According to revTPSS, tetragonal Nb$_{5}$Ge$_{3}$ has a heat of formation of -0.62 eV/atom.
At the LDA level, InSb$_{2}$S$_{4}$Cl in C2/m shows a V/N of 22.8 Å³/atom. Experimentally, InSb2S4Cl (C2/m) has a volume of 24.32 Å³/atom (293 K, diffraction).
At the HSE06+D3 level, CuNb$_{3}$O$_{8}$ in P2$_{1}$/c shows a length of lattice vector a of 7.484 Å, a cell length b of 5.011 Å, a cell length c of 15.268 Å and a lattice angle β of 107.30 deg. In the lab, it shows a = 7.536 Å (powder X-ray diffraction, on the paper's own axes).
According to QSGW with the vertex, RbPb$_{2}$Br$_{5}$ in I4/mcm (at the r2SCAN+rVV10 geometry) has a calculated VBM–CBM gap of 5.36 eV. In experiments on RbPb2Br5 (I4/mcm), the optical gap is 3.51 eV (tetragonal layered, powder, optical absorption spectroscopy).
According to PBEsol, gamma TiAl has a m$_{spin}$(Ti) of 0.00 μ_B.
At the revPBE level, ThCr2Si2-type LaPd$_{2}$As$_{2}$ shows a V/N of 20.3 Å³/atom.
According to r2SCAN, Cs$_{2}$CdSn$_{3}$Se$_{8}$ in P2$_{1}$2$_{1}$2$_{1}$ has a V/N of 35.4 Å³/atom. Experiment gives it a volume of 33.44 Å³/atom (293 K, diffraction).
At the r²SCAN0 level, Bi$_{2}$MnTe$_{4}$ in R$\bar{3}$m shows a m$_{spin}$(Mn) of 4.66 μ_B. In experiments on it, the ordered moment is 4.04 μB (for Mn, 10 K, neutron powder diffraction).
At the PBE+U level, cubic double perovskite Ba$_{2}$ZnWO$_{6}$ (remark: of the electrons alone, at long wavelengths) shows a refractive index n of 2.19 and a n$_{max}$ − n$_{min}$ of 0.000.
At the revPBE+D3 level, alpha-SnSe shows a c$_{33}$ of 49.1 GPa, a c$_{44}$ of 52.0 GPa and a c$_{66}$ of 20.0 GPa.
According to r²SCAN0, CsCl-type TlBr in Pm-3m has a rigidity modulus μ of the isotropic aggregate of 10.2 GPa, an isotropic Young's modulus of 26.9 GPa, an isotropic Poisson's ratio of 0.315, a c$_{11}$ of 42.3 GPa, a c$_{12}$ of 15.2 GPa and a c$_{13}$ of 15.2 GPa. Experimentally, TlBr (Pm-3m) has a shear modulus of 8.79 GPa (CsCl type, single crystal, 300 K, Hill average of single-crystal constants, ultrasonic pulse), a Young's modulus of 24 GPa, a Poisson's ratio of 0.323 (CsCl type, single crystal, 298 K, Hill average of single-crystal constants, ultrasonic pulse), a C11 of 37.8 GPa (cubic, single crystal, 293 K) and a C12 of 14.58 GPa (cubic, single crystal, 298 K).
According to AM05, B20 PtAl in P213 has a V/N of 14.4 Å³/atom.